Calculated properties

Formula & Symmetry & System & Method & Remark & Result & experiment \\
\hline
Al5GaP3As3 & #156 & S substitutional on P (SP) (site 1 of 3), 1 out of 9 & r²SCAN & doubtful & total spin magnetic moment of the cell 0.499 μ_B; largest on-site spin moment 0.016 μ_B & - \\
chalcopyrite AgGaS2 & I-42d & (110) surface, 10.0 Å film & PBEsol & - & conduction band minimum below the vacuum level 4.28 eV & - \\
Ag4MgLi3 & #229 & - & PBEsol & doubtful & D(E) averaged from about 0.4 eV below to about 0.4 eV above EF 0.314 states/eV per atom & - \\
PtSi (platinum monosilicide) & - & (010) surface slab, thickness of about 7 Å, with substitution of the outermost Pt by Pd & PBE & - & workfunction 4.73 eV & - \\
CoNiGeSi & P21 & (100) surface, 9.1 Å film & PBE & - & surface energy γ 0.86 J/m^2 & - \\
anti-NiAs-type niobium(III) nitride & - & - & PET-MAD-S 1.6 (machine-learned potential) & - & volume per atom 10.7 Å³/atom & volume = 10.55 Å³/atom (diffraction) \\
ZnTe (zinc telluride) & - & Mg substitutional on Zn (MgZn), 1 out of 16 & HSE06@PBE & - & calculated max. energy gap near EF 1.940 eV; calculated HOMO-LUMO energy gap ΔEHL 1.940 eV & undoped ZnTe (cubic, F-43m): band gap = 2.2 eV (298 K) \\
In3P2Sb & #119 & (100) slab, 8.6 Å slab & LDA & doubtful: it includes the strain energy of another functional's geometry & surface energy γ 0.63 J/m^2 & - \\
bct elemental tin & #139 & Pb at a substitutional site (PbSn), dopant: Pb, 3.12% & PBEsol & - & D(E) averaged from about 0.4 eV below to about 0.4 eV above EF 0.560 states/eV per atom & - \\
Na6I5Cl & #12 & - & HSE06@PBE & - & calculated E_gap 4.52 eV & - \\
Hf2SrPbO6 & #123 & - & PBE & - & lattice parameter a 4.156 Å; c lattice constant 8.315 Å; mass per unit volume 8.646 g/cm³; mean nearest-neighbour distance 2.246 Å; average distance between Pb and its 12 nearest neighbours 2.962 Å & - \\
hexagonal tantalum disilicide & - & (0001) slab, 8.7 Å slab & PET-MAD-S 1.6 (machine-learned potential) & - & surface energy γ 2.25 J/m^2 & - \\
Ta2W3Mo & Cmm2 & (010) surface, 9.1 Å film & optB88-vdW & doubtful: it includes the strain energy of another functional's geometry & surface energy γ 2.99 J/m^2 & - \\
Al12Mo & #204 & neutral Mo-on-Al antisite (MoAl), 26-atom cell, Mo-rich growth conditions & PET-OMAD-S (machine-learned potential) & - & defect formation enthalpy ΔHf 0.26 eV & - \\
3C-carborundum & #216 & - & r²SCAN & - & volume per atom 10.3 Å³/atom & volume = 10.35 Å³/atom (diffraction) \\
ScGeSbTe4 & R3m & Mg substituting for Sb, 1 in 4 & r²SCAN+rVV10 & - & energy of substitution -2.14 eV & - \\